Simulation summary

MgGa2P2 (space group R-3m, rhombohedral), lattice parameters set to MgGa2As2 values
functional: MACE-MPA-0 (machine-learned potential)
remark: without LO-TO splitting
highest zone-center phonon: 262 cm⁻¹

YLuTa2O8 (space group P2, monoclinic), +2.4% (010) biaxial strain
functional: HSE06@PBE
calculated smallest direct gap: 6.257 eV

ordered In0.5Ga0.5Se0.5Te0.5 (space group R3m, rhombohedral), -1.5% (0001) biaxial strain
functional: PET-OMAD-S+D3(BJ) (machine-learned potential)
remark: without LO-TO splitting
highest zone-center phonon: 261 cm⁻¹

KLaRu2O6 (space group Amm2, orthorhombic), +1.5% (001) biaxial strain
functional: MACE-MPA-0+D3(BJ) (machine-learned potential)
energy relative to the unstrained cell: 4.475 meV/atom
mean in-plane stress, positive in tension: 3.859 GPa

ZnIn2 (space group I4/mcm, tetragonal), uniaxial strain ε = +1.6% along [001]
functional: PBE+D3(BJ)
density of states within about 0.2 eV of the Fermi level: 0.397 states/eV per atom

Pt2Ni2SiGe3 (space group Pm), +1.2% uniaxial strain along [010]
functional: GGA-PBEsol
volume: 14.7 Å³ per atom

DyAlO3 (space group R-3c)
functional: GGA-PBEsol
volume: 10.1 Å³ per atom

HfC (hafnium carbide) (space group P63/mmc, hexagonal), NiAs-type input structure
functional: GGA-PBEsol
longitudinal speed of sound in a polycrystal: 5.821 km/s
transverse speed of sound in a polycrystal: 3.387 km/s
elastic Debye temperature: 476.9 K
experiment: HfC (Fm-3m): Debye temperature = 553 K (from elastic constants, per gram-atom of alloy)

hexagonal lanthanum oxide (space group P-3m1, trigonal), -4.5% (11-20) biaxial strain
functional: GGA-PBEsol
electron effective mass: 1.11 electron masses

ordered Hf0.5Ti0.5WMo (space group Imm2, orthorhombic)
functional: PET-MAD-S 1.6 (machine-learned potential)
shear modulus (Hill average): 77.87 GPa
Young's modulus (Hill average): 203.7 GPa
Poisson's ratio (Hill average): 0.308
longitudinal speed of sound in a polycrystal: 4.749 km/s
transverse speed of sound in a polycrystal: 2.503 km/s
elastic Debye temperature: 320.9 K

MoS2 (molybdenum disulfide), 2D form, uniaxial ε = +3% along the shortest lattice translation
functional: RPBE
electron effective mass: 0.43 electron masses

ScTaO4 (scandium tantalate) (space group Cmc21, orthorhombic), uniaxial strain ε = -1.5% along [010]
functional: r²SCAN
volume: 12.6 Å³ per atom

InS (indium monosulfide), 2D form, biaxially strained in plane by -1.5%
functional: PBE0@PBE
calculated smallest direct gap: 3.858 eV

BaMn2As2 (barium manganese arsenide) (space group I4/mmm, tetragonal), external pressure of 20 GPa
functional: GGA-PBEsol
volume: 16.4 Å³ per atom

HfSnSe2Te2, 2D form
functional: HSE
calculated band gap: 0.00 eV

galaxite (manganese aluminate), -0.8% (001) biaxial strain
functional: r²SCAN
magnetic moment: 0.00 μB per atom

cubic calcium titanate, external pressure of 2.5 GPa
functional: BLYP
volume: 11.9 Å³ per atom
experiment: CaTiO3 (Pnma) at ambient pressure: volume = 11.18 Å³/atom (298 K, diffraction)

ZrGeO4 (zirconium germanate) (space group P21/c, monoclinic)
functional: HSEsol
calculated smallest direct gap: 3.965 eV

ordered AlSb0.25P0.75 (space group P-43m, cubic), uniaxial strain ε = -1% along [001]
functional: GGA-PBEsol
density: 2.990 g/cm³
mean distance to the nearest neighbour: 2.422 Å
shortest distance from Sb to its first shell of neighbours: 2.570 Å
longest distance from Sb to its first shell of neighbours: 2.570 Å
mean transverse strain: 0.342 %

tetragonal ZrOS (space group P4/nmm)
functional: GGA-PBE
remark: without LO-TO splitting
highest zone-center phonon: 550 cm⁻¹

ordered Co2Hf0.5Zr0.5Si2 (space group Cmmm, orthorhombic), +3% strain along the [010] axis, no transverse cell relaxation
functional: MACE-MPA-0 (machine-learned potential)
energy relative to the unstrained cell: 10.11 meV/atom
uniaxial stress, positive in tension: 7.743 GPa

fluorite-type niobium dihydride
functional: MACE-MPA-0 (machine-learned potential)
longitudinal speed of sound in a polycrystal: 6.786 km/s
transverse speed of sound in a polycrystal: 2.932 km/s
elastic Debye temperature: 495.9 K

MnFe4Pt2Ni3 (space group Pm)
functional: GGA-PBE
volume: 12.6 Å³ per atom

Nb2CP (space group P63/mmc)
functional: r²SCAN
remark: without LO-TO splitting
highest zone-center phonon: 602 cm⁻¹